Calculated properties

Formula	Space group	System	Method	Remark	Result	expt.
rhombohedral SnSi₆C₇	R3m, no. 160	-	PET-MAD-S 1.6 (machine-learned potential)	without LO-TO splitting	ω_max(Γ) 929 cm^-1	-
tetragonal Ni₈CO	P4/mmm, no. 123	spin-paired calculation	rVV10	doubtful: it includes the strain energy of another functional's geometry	energy with respect to the ferromagnetically initialized state 8.41 meV per Ni atom	-
lithium formate monohydrate (LiCH₃O₃)	-	-	MACE-MPA-0+D3(BJ) (machine-learned potential)	-	volume 10.0 Å³/atom	-
cubic perovskite BaTiO₃	-	-	PBE	-	volume 13.1 Å³/atom	volume = 12.86 Å³/atom (diffraction)